[HSE] Ca2MgSi2S7 (P-421m): calculated E_g (direct) = 4.334 eV, median photon energy of the optical transitions = 7.925 eV
[PBEsol0] Mg3Pb3Se5Te (P3m1): calculated E_g (direct) = 2.490 eV
[HSEsol] B7As3Sb4 (R3), -1.2% isotropic strain within the (0001) plane: calculated E_g (direct) = 2.376 eV
[mBJ] FeSbSe (P21/c): calculated E_g (direct) = 0.877 eV
[TASK] KSrAs (P4/nmm): calculated E_g (direct) = 3.045 eV
[HSE] LiCu3ZrTe4 (P-43m), strained +3.6% in shear between [001] and [110]: calculated E_g (direct) = 2.621 eV, median photon energy of the optical transitions = 4.970 eV, strain energy E_s = 1.628 meV/atom, shear stress = 0.562 GPa
[GLLB-SC] BaScSnF (P4/nmm): calculated E_g (direct) = 1.220 eV
[GGA-PBEsol] ScSiGeTaO8 (I-4m2): calculated E_g (direct) = 4.141 eV
[HSE] C3H6MoN2O6 (P21/m), at a pressure of 4.5 GPa: calculated E_g (direct) = 3.808 eV
[HSE] Sr2LaTaO6 (R-3): calculated E_g (direct) = 5.468 eV, arithmetic mean of the Voigt and Reuss shear moduli = 52.02 GPa, Young's modulus E in the Hill approximation = 137.8 GPa, C11 = 234.5 GPa, C12 = 110.9 GPa, C13 = 76.02 GPa
[WC] Cd3Zn3Se5Te (P3m1), +1.6% biaxial (0001) strain at constant perpendicular cell length: calculated E_g (direct) = 0.423 eV
[HSE] Li2HgSiSeTe3 (P1): calculated E_g (direct) = 1.679 eV
[r²SCAN] Ag2ZnGeSe2Te2 (C2), on the lattice of Ag2ZnSiSe2Te2 (remark: doubtful: the gap is so narrow that the bands may be crossed or inverted): calculated E_g (direct) = 0.160 eV
[DD-RSH-CAM] BaSnO3 (R-3): calculated E_g (direct) = 6.149 eV; vs experiment: BaSnO3 (Pm-3m): smallest direct gap 3.5 eV (single crystal, onset of direct absorption, approximate, ellipsometry)
[MS2] Mg2ZnCdO4 (C2/m), at the lattice parameters of Mg2ZnGeO4: calculated E_g (direct) = 2.445 eV
[GGA-PBEsol] 27H-SiC, under uniaxial strain of -0.5% in the [11-20] direction: calculated E_g (direct) = 2.943 eV; vs experiment: unstrained SiC (3C, F-43m): smallest direct gap 6.0 eV (298 K)
[r²SCAN] MgCdZn2S4 (R3m), -1.5% isotropic strain within the (0001) plane: calculated E_g (direct) = 2.156 eV
[revTPSS] HfZrTiSe6 (P312), +1% isotropic strain within the (0001) plane: calculated E_g (direct) = 0.730 eV
[GGA-PBEsol] wurtzite MgTe, strained +1.8% in shear between [1-100] and [11-20]: calculated E_g (direct) = 2.368 eV; vs experiment: unstrained MgTe (β, wurtzite, P63mc): band gap 3.49 eV (direct)
[GGA-PBEsol] AgC2N3 (Pnma), +1.2% isotropic strain within the (100) plane: calculated E_g (direct) = 3.503 eV
[GW (G0W0 from PBE)] Sc2In2P3F3 (C2), ε = +3% along [010], all other strain components zero: calculated E_g (direct) = 1.467 eV
[HSE06+D3] C10H8Br2F2Sb2Pt (P-1), +1% isotropic strain within the (100) plane: calculated E_g (direct) = 0.949 eV, strain energy E_s = 0.064 meV/atom, average in-plane stress (σ_xx + σ_yy)/2 (tensile > 0) = 0.237 GPa
[HSE] Ga2TaPO8 (Cmmm), at a pressure of 6 GPa: calculated E_g (direct) = 3.293 eV
[HSE06+D3(BJ)] Ga7AlTe3Se5 (P3m1), +0.75% isotropic strain within the (0001) plane: calculated E_g (direct) = 1.196 eV
[BLYP+D3] Sn4SO7 (R3), +3% shear strain between [0001] and [1-100] (remark: doubtful: the gap is so narrow that the bands may be crossed or inverted): calculated E_g (direct) = 0.405 eV
[TM] SO2 (Aea2): calculated E_g (direct) = 3.610 eV
[LDA] SrLiSb (P63/mmc): calculated E_g (direct) = 1.060 eV
[MS1] PbSiP2 (I-42d) (remark: doubtful: the gap is so narrow that the bands may be crossed or inverted): calculated E_g (direct) = 0.611 eV
[mBJ] HfGeN2O (Cc): calculated E_g (direct) = 5.165 eV
[HSE] Ba3ZnO4 (Amm2): calculated E_g (direct) = 3.156 eV, median photon energy of the optical transitions = 9.397 eV
[MN12-SX] Y4In3GaO12 (P-1): calculated E_g (direct) = 3.537 eV
[optB86b-vdW] Ag2GeS3 (Cc), +3% biaxial (001) strain at constant perpendicular cell length: calculated E_g (direct) = 0.209 eV; vs experiment: unstrained Ag2GeS3 (Cmc21): smallest direct gap 2.13 eV (powder, UV-vis diffuse reflectance)